First-principles data

Pt3ZnSO5 [Pm]
functional: r²SCAN
calculated bandgap energy: 0.58 eV

GaSe, sheet
functional: HSE
calculated bandgap energy: 2.71 eV

InGa3B2P6 [C2, #5]
functional: HSE06@PBE
calculated bandgap energy: 1.68 eV

Sb4Se5S [Pmn21]
functional: HSE06@PBE
calculated bandgap energy: 1.24 eV

TiSi, (001) film, about 10 Å thick, with Cu for the outermost Si
functional: LDA
calculated bandgap energy: 0.00 eV

MoSeTe [Pnma, #62], freestanding sheet, 3 monolayers
functional: GGA-PBEsol
calculated bandgap energy: 0.00 eV

(11-20) hexagonal diamond Si surface, H-passivated thin film, t = 15.3 Å
functional: PBE0@PBE
calculated bandgap energy: 2.11 eV
measured: bulk Si (4-layer polytype, P63/mmc): band gap 1.2 eV (optical transmission)

Sn2S3Se [Pmn21, #31], freestanding sheet, 1L
functional: HSE06@PBE
calculated bandgap energy: 1.78 eV

(100) Ga2AlAs3 surface [Imm2, #44], film thickness 8.1 Å
functional: rSCAN
calculated bandgap energy: 1.40 eV

GeSSe [P3m1, #156]
functional: RPBE+D3
remark: doubtful: the gap is so narrow that the bands may be crossed or inverted
calculated bandgap energy: 0.12 eV

ferroelectric LiTaO3 [R3c], (11-20) surface, 7.8 Å film
functional: HSE
calculated bandgap energy: 4.61 eV
measured: bulk LiTaO3 (R3c): band gap 4.64 eV (optical absorption edge)

(001) tetragonal rutile SnO2 surface, film thickness 6.4 Å
functional: HSE06@PBE
calculated bandgap energy: 2.43 eV
measured: bulk SnO2 (P42/mnm): band gap 3.47 eV (298 K)

(11-20) Zn4SSe2Te surface [P3m1, #156], film thickness 4.0 Å
functional: GGA-PBEsol
calculated bandgap energy: 2.84 eV

(110) MnCo surface [Pm-3m, #221], film thickness 9.9 Å
functional: LDA
calculated bandgap energy: 0.00 eV

CoSi2, (111) slab, roughly 12 angstroms thick
functional: revPBE
calculated bandgap energy: 0.00 eV

Hf2ZrSe6 [C2/m, #12], freestanding sheet, 2 monolayers
functional: LDA
calculated bandgap energy: 0.30 eV